Simulation summary

| Formula | Symmetry | Case | Theory | Volume per atom [A^3/atom] | experiment |
|---|---|---|---|---|---|
| W2Co5Al3 | R-3m | - | r²SCAN | 12 | - |
| orthorhombic barium disilicate | - | - | r²SCAN | 15 | volume 15.05 Å³/atom (diffraction) |
| cotunnite hafnium(IV) oxide | No. 62 | - | r²SCAN | 10 | HfO2 (P21/c): volume 11.53 Å³/atom (diffraction) |
| hafnium diphosphide (HfP$_{2}$) | No. 62 | - | r²SCAN | 16 | - |
| Mg4MnO5 | C2/m | - | r2SCAN+U | 10 | - |
| RbGaRh2Se6 | C2/m | - | r2SCAN+rVV10 | 27 | - |
| clinopyroxene CaCoSi$_{2}$O$_{6}$ | - | - | GGA-PBE | 11 | volume 11.09 Å³/atom (diffraction) |
| L21 YAu$_{2}$In | - | - | r²SCAN | 21 | volume 20.47 Å³/atom (diffraction) |
| SrBe$_{2}$(BO$_{3}$)(PO$_{4}$) | No. 7 | - | r²SCAN | 10 | - |
| CaFeSiN$_{3}$ | No. 9 | - | r²SCAN | 12 | - |
| MoGeSb | Pmmn | - | r²SCAN | 18 | - |
| Co$_{2}$CrCl$_{7}$ | No. 63 | - | GGA-PBE | 26 | - |
| Nb$_{3}$Mn$_{3}$C | No. 109 | - | r²SCAN | 14 | - |
| RbCuS | No. 194 | - | r²SCAN | 23 | - |
| Na$_{2}$MgC$_{4}$ | No. 119 | - | r²SCAN | 19 | - |
| CHBr$_{3}$ | No. 147 | - | r2SCAN+rVV10 | 23 | - |
| BaGd$_{2}$O$_{4}$ | No. 63 | - | r²SCAN | 16 | - |
| NdRuSi | No. 129 | - | GGA-PBE | 21 | volume 19.98 Å³/atom (diffraction) |
| YAg$_{3}$O | No. 129 | - | r²SCAN | 18 | - |
| KH2PO4 | P1 | - | r2SCAN+rVV10 | 13 | KH2PO4 (Fdd2): volume 11.85 Å³/atom (diffraction) |
| Ta$_{2}$MoB$_{2}$ | No. 65 | non-spin-polarized | GGA-PBE | 12 | - |
| sodium carbodiimide (Na$_{2}$CN$_{2}$) | No. 43 | - | r2SCAN+rVV10 | 14 | - |
| TaRh$_{3}$B | No. 221 | - | r²SCAN | 13 | - |
| Pd$_{3}$Bi$_{2}$S$_{2}$ | No. 166 | - | r²SCAN | 21 | - |